First-principles data

PBE gives orthorhombic AlCu₂Sb (#31) (+1.5% strain applied along the [001] axis) an average volume per atom of 17.0 Å³/atom. PBE predicts that orthorhombic F₃LiZn (#63) (at 8 GPa) has an average volume per atom of 9.7 Å³/atom. PBE+D3(BJ) gives hexagonal ordered W₀.₅Mo₀.₅S₂ (#187) (+3.6% strain applied along the [0001] axis) an average volume per atom of 17.9 Å³/atom. SevenNet-0 (machine-learned potential) gives monoclinic ordered Si₀.₅Ge₀.₅ (#8) (under biaxial strain of +3.6% in the (001) plane) an average volume per atom of 22.8 Å³/atom. MACE-MPA-0 (machine-learned potential) gives tetragonal AlLa₂O₆V (#123) an average volume per atom of 11.7 Å³/atom. PBE gives tetragonal S₁₀Ta₃V (#99) (at 3 GPa) an average volume per atom of 31.3 Å³/atom. PBE gives monoclinic AgAl₂Cu (#8) (+0.8% strain applied along the [001] axis) an average volume per atom of 15.4 Å³/atom. Experiment gives InNaTe2 (I4/mcm) at ambient pressure a volume of 31.53 Å³/atom (diffraction). r2SCAN gives tetragonal InNaTe₂ (#140) (at 1 GPa) an average volume per atom of 30.5 Å³/atom.